Calculations on NaCl-type yttrium monotelluride with r2SCAN+rVV10 yield a bulk modulus of 69 GPa. In experiments on it, the bulk modulus is 67 GPa (powder, high-pressure energy-dispersive XRD).
With r2SCAN+U, we obtain for nickel orthogermanate (Pnma, #62) a bulk modulus of 151 GPa. In the lab, Ni2GeO4 (Fd-3m) shows a bulk modulus of 203 GPa.